First-principles data

With r2SCAN, we obtain for BaSO3 [P21/m] a calculated minimum direct band gap of 4.911 eV.
With r²SCAN+D4, we obtain for Te2O3F2 [P-1] a calculated minimum direct band gap of 4.006 eV.
Experiment gives MgO2 (Pa-3) an optical gap of 4.41 eV (nanostructure, UV-Vis absorption). With r2SCAN, we obtain for MgO2 [Immm, no. 71] a calculated minimum direct band gap of 3.473 eV.
When unstrained BAs (F-43m) is measured, the smallest direct gap is 4.12 eV (298 K, ellipsometry). Calculations on wurtzite BAs [P63mc, no. 186] ([0001] axis strained uniaxially by -3%) with HSE06 yield a calculated minimum direct band gap of 2.677 eV.
Measurements on LiNbO3 (R3c) find a smallest direct gap of 4.0 eV (single crystal, 298 K, direct transition). Calculations on LiNbO3 [P4mm] with HSE06 yield a calculated minimum direct band gap of 4.203 eV.
In experiments on Ga2O3 (C2/m), the smallest direct gap is 4.9 eV (β, ARPES). With PBE0, we obtain for monoclinic Ga2O3 a calculated minimum direct band gap of 4.822 eV.
With optPBE-vdW, we obtain for ordered Mg0.75Zn0.25Se [Amm2, no. 38] ((010) in-plane biaxial strain of -1%) a calculated minimum direct band gap of 2.074 eV.
Calculations on ordered Ga0.4Al0.6P0.4As0.6 [R3m, no. 160] (in the In2Al3P2As3 lattice) with AM05 yield a calculated minimum direct band gap of 0.752 eV.